First-principles data

formula & symmetry & case & theory & remark & result & measured \\
\hline
H2SO4 & C2/c & - & PBE & - & density 1.66 g/cm³; energy above competing phases -29 meV/atom; cohesive energy 4.00 eV/atom & - \\
MnRhIr & P4mm, No. 99 & - & r2SCAN & - & largest atomic moment 3.52 μB; magnetisation 0.00 T; size of the spin polarisation at Fermi level 0.0 %; lead of parallel spins over the best other order -359 meV per magnetic atom & - \\
La2ScCl9 & P63, No. 173 & - & HSE06 & - & calculated least direct gap 5.54 eV; density 2.89 g/cm³ & - \\
BiBr & C2/m & - & r²SCAN+rVV10 & - & formation energy -0.53 eV per atom & - \\
CrPt3Ge & P4/nmm, No. 129 & - & PBE & - & volume 16.1 Å³ per atom & - \\
Li2O2 & P-62m, No. 189 & - & r2SCAN & - & calculated band gap 2.61 eV & Li2O2 (P63/mmc): optical gap = 3.0 eV (powder, 295 K, UV/Vis diffuse reflectance) \\
Ca3CdCr8O16 & Pmm2, No. 25 & - & r²SCAN+U & - & largest atomic moment 2.41 μB; magnetisation 0.00 T; lead of parallel spins over the best other order -38 meV per magnetic atom & - \\
ScReMn & Imma & - & r2SCAN & - & magnetic moment 0.00 μB per atom & - \\
VMnRuGe & F-43m, No. 216 & - & r2SCAN & - & magnetic moment 0.00 μB per atom & - \\
IrTeBr & P21/m, No. 11 & - & HSE06 & - & calculated band gap 1.50 eV & - \\
Li2AlMoO4 & P2/c, No. 13 & - & r²SCAN+U & - & formation energy -2.54 eV per atom & - \\
GdAu2 & P6222, No. 180 & - & r2SCAN & - & volume 21.8 Å³ per atom & - \\
NdZn2Ga2 & I4/mmm, No. 139 & - & r2SCAN & - & formation energy -0.58 eV per atom & - \\
Na5LiBiAs & P4/nmm, No. 129 & - & r²SCAN+rVV10 & - & volume 23.1 Å³ per atom & - \\
double perovskite Sr2FeMoO6 & I4/m, No. 87 & - & PBE & - & magnetic moment 0.40 μB per atom & saturation moment per atom = 0.38 μB (B-site ordered tetragonal double perovskite, ceramic, 5 K, SQUID magnetometry) \\
Cu2AlBS4 & P2221, No. 17 & nonmagnetic calculation & r²SCAN+rVV10 & - & formation energy -0.69 eV per atom & - \\
NaHS & P3112, No. 151 & - & r2SCAN & - & magnetic moment 0.00 μB per atom & - \\
SrFe2O6 & P-31m, No. 162 & - & r²SCAN+U & - & calculated least direct gap 1.77 eV & - \\
InRe3Se4Br2 & C2/m & - & r²SCAN+rVV10 & - & magnetic moment 0.00 μB per atom & - \\
K2CoPdF6 & P-1, No. 2 & - & r²SCAN+U & the magnetic order is undecided & largest atomic moment 2.58 μB; magnetisation 0.00 T; lead of parallel spins over the best other order 0.0 meV per magnetic atom & - \\
WRu3Ga2 & C2/m & - & r2SCAN & - & magnetic moment 0.00 μB per atom & - \\
Gd2CrS4 & I-42d, No. 122 & - & PBE & - & formation energy -1.58 eV per atom & - \\
KAgMnO3 & P21/m, No. 11 & - & r²SCAN+U & - & largest atomic moment 2.59 μB; magnetisation 0.00 T; lead of parallel spins over the best other order -71.7 meV per magnetic atom & - \\
GdRh3B2 & P6/mmm, No. 191 & - & PBE & - & formation energy -0.70 eV per atom & - \\
CdCl2-type CoCl2 & R-3m, No. 166 & - & r²SCAN+U & the magnetic order is undecided & magnetic moment 0.00 μB per atom & - \\
TlBiP2S6 & P21 & - & PBE & - & formation energy -0.35 eV per atom & - \\
NaTiCl3 & Fddd, No. 70 & element: Ti & r²SCAN+U+V & - & mean U by linear response in r2SCAN 4.49 eV; mean V to the ligands by linear response in r2SCAN 0.22 eV & - \\
Sc2MnPt & Fm-3m, No. 225 & - & r2SCAN & - & formation energy -0.67 eV per atom & - \\
Cs3NiO2(O2)2 & P-1 & - & r²SCAN+U & - & largest atomic moment 0.78 μB; magnetisation 0.10 T; lead of parallel spins over the best other order -5 meV per magnetic atom & - \\
EuCO3 & R3m, No. 160 & - & r²SCAN+U, with Eu²⁺ and U = 5 eV & - & position of the lowest empty 4f level by r2SCAN+U 12.7 eV; position of the highest filled 4f level by r2SCAN+U 1.9 eV & - \\
CuNiS4 & P21/c & - & PBE & - & magnetic moment 0.00 μB per atom & - \\
Mn5Be2P & I4/mcm & - & r2SCAN & - & magnetic moment 1.12 μB per atom & - \\